Simulation summary

DFT-LDA gives Al<sub>4</sub>HfBa (F-43m) a DOS within ~0.2 eV of E<sub>F</sub> of 0.734 states/eV per atom.
HSE06@PBE predicts that AlGa<sub>2</sub>N<sub>3</sub> (I-4m2) has a calculated band gap E<sub>g</sub> of 3.53 eV. Measurements on AlGa2N3 (alloy, P63mc) find a band gap of 4.09 eV (film, photoluminescence peak).
GFN1-xTB (tight binding) gives 4H-SiC (relaxed from P63mc) a volume per atom of 11.3 Å³ per atom. When SiC (R3m) is measured, the volume is 10.33 Å³/atom (diffraction).
rev-vdW-DF2 gives ordered Sn<sub>0.5</sub>Ge<sub>0.5</sub>Se (Pmc2<sub>1</sub>) (uniaxial strain ∥ [100]: -2%) a calculated direct gap E<sub>g</sub>,dir of 0.920 eV.
GGA-PBEsol predicts that ordered LiTa<sub>0.5</sub>Nb<sub>0.5</sub>O<sub>3</sub> (C2) (uniaxial [001] strain of +3%, laterally clamped) has an E(ε) − E(0) of 2.791 meV atom⁻¹ and a σ<sub>uniaxial</sub> (tensile > 0) of 2.849 GPa.
PET-OMAD-S (machine-learned potential) predicts that CsCl-type AlIr (at a pressure of 4 GPa) has a volume per atom of 13.1 Å³ per atom.
SevenNet-l3i5 (machine-learned potential) predicts that ZnO (P4/nmm) (remark: doubtful: it includes the strain energy of another functional's geometry) has an enthalpy of formation of -1.06 eV per atom. As measured, ZnO (hexagonal, P63mc) has a formation enthalpy of -350.5 kJ/mol, or -1.816 eV/atom (298 K).
DFT-LDA predicts that AgCs<sub>5</sub>Se<sub>3</sub> (P-62m) has a calculated direct gap E<sub>g</sub>,dir of 0.868 eV.
PET-MAD-S 1.6 (machine-learned potential) gives TiWO<sub>4</sub> (Cmmm) a Voigt–Reuss–Hill shear modulus of 89.25 GPa and a modulus of elasticity (Hill average) of 238.4 GPa.
r2SCAN meta-GGA gives La4NiCo2O10 (I4/mmm) a largest atomic spin magnetic moment of 1.420 μB.
GGA-PBE gives AlGaO<sub>3</sub> (R3m) (+1.6% biaxial strain parallel to (11-20)) an electron effective mass m* of 0.28 m_e.
rev-vdW-DF2 gives TaWC2 (P4/mmm) a DOS within ~0.2 eV of E<sub>F</sub> of 0.399 states/eV per atom and a mean Fermi speed of 8.407 10⁵ m/s.
revTPSS predicts that ordered Na<sub>0.25</sub>Li<sub>1.75</sub>O (Cm) (+1% biaxial strain parallel to (010)) has a calculated direct gap E<sub>g</sub>,dir of 4.184 eV.
GGA-PBEsol gives ZnCoTe<sub>2</sub> (R3m) a volume per atom of 25.0 Å³ per atom.
DFT-LDA gives SbInSe2Te (R3m) (remark: doubtful: the gap is so narrow that the bands may be crossed or inverted) a calculated band gap E<sub>g</sub> of 0.08 eV.
MACE-MPA-0 (machine-learned potential) gives Sc2GaAlO6 (R3) a bulk modulus of 183 GPa.
r2SCAN meta-GGA gives InAlPAs (Pm) (+3% uniaxial strain along [010]) a first-shell P bond distance (max.) of 2.577 angstrom and a mean strain normal to the load axis of -0.793 %.
DFT-LDA predicts that Sc<sub>2</sub>GaBN<sub>4</sub> (Pmm2) (remark: doubtful: it includes the strain energy of another functional's geometry) has an enthalpy of formation of -0.67 eV per atom.
r2SCAN meta-GGA predicts that PtCo<sub>3</sub>Si<sub>8</sub> (Pmmm) has a DOS within ~0.4 eV of E<sub>F</sub> of 0.258 states/eV per atom.
r2SCAN meta-GGA gives CuZr (Pm-3m) (under biaxial strain of +1.5% in the (001) plane, other dimensions fixed) a DOS within ~0.2 eV of E<sub>F</sub> of 1.431 states/eV per atom, a mean Fermi speed of 2.802 10⁵ m/s, an E(ε) − E(0) of 5.679 meV atom⁻¹ and a mean biaxial stress (tension positive) of 3.586 GPa.
CHGNet 0.3.0 (machine-learned potential) gives WCoP (Pnma) (uniaxial strain ∥ [010]: +0.5%) (remark: doubtful: it relaxed to a cell whose proportions differ from the given one's by over 8%) an E(ε) − E(0) of 0.038 meV atom⁻¹ and a σ<sub>uniaxial</sub> (tensile > 0) of 0.254 GPa.
GGA-PBE predicts that CoWSi (Amm2) (uniaxial strain ∥ [010]: +1.6%) has a DOS within ~0.4 eV of E<sub>F</sub> of 0.610 states/eV per atom, an E(ε) − E(0) of 3.400 meV atom⁻¹ and a σ<sub>uniaxial</sub> (tensile > 0) of 5.481 GPa.
SevenNet-l3i5 (machine-learned potential) gives Bi<sub>2</sub>Pd<sub>3</sub>Te<sub>2</sub> (R-3m) a Voigt–Reuss–Hill shear modulus of 23.12 GPa, a modulus of elasticity (Hill average) of 62.84 GPa, a single-crystal elastic constant C11 of 98.10 GPa, a single-crystal elastic constant C12 of 59.93 GPa, a single-crystal elastic constant C13 of 55.95 GPa and a single-crystal elastic constant C33 of 135.8 GPa.
SevenNet-0 (machine-learned potential) gives ordered PdGe<sub>0.25</sub>Si<sub>0.75</sub> (P2<sub>1</sub>/m) (remark: without LO-TO splitting) a maximum zone-center phonon frequency (no LO-TO splitting) of 329 cm⁻¹.
DFT-LDA gives VMnSb<sub>2</sub>Br<sub>2</sub> (Pm) (remark: doubtful: the cell isn't fully relaxed) an enthalpy of formation of -0.25 eV per atom.
SevenNet-l3i5 (machine-learned potential) gives Nb3Mo3PtAl (R3) a bulk modulus of 206 GPa.
r²SCAN+D3(BJ) predicts that PtHfTe<sub>4</sub> (P2/m) (at a pressure of 4 GPa) has a DOS within ~0.2 eV of E<sub>F</sub> of 0.321 states/eV per atom.
MACE-MPA-0 (machine-learned potential) gives a sheet of In4TeS3 (+1% biaxial strain in its plane) an E(ε) − E(0) of 1.013 meV atom⁻¹ and a mean in-plane 2D stress (positive = tensile) of 0.287 N/m.
r²SCAN+rVV10 predicts that CdPbCs<sub>2</sub>Br<sub>6</sub> (Pmm2) (remark: doubtful) has a reciprocal of the direction-averaged inverse hole effective mass of 0.215 m_e.
rSCAN gives NbPO<sub>5</sub> (P4/nmm) (relaxed from P4/nmm) (remark: doubtful: it includes the strain energy of another functional's geometry) an energy relative to the Pnma phase of 3.58 meV atom⁻¹.
rev-vdW-DF2 predicts that Pb<sub>2</sub>CGe (P-4m2) (remark: doubtful: it includes the strain energy of another functional's geometry) has an enthalpy of formation of 1.02 eV per atom.
DFT-LDA predicts that TiS<sub>2</sub> (P-3m1) (-1.5% biaxial strain parallel to (0001)) has a volume per atom of 16.8 Å³ per atom. Measurements on unstrained TiS2 (P-3m1) find a volume of 19.14 Å³/atom (diffraction).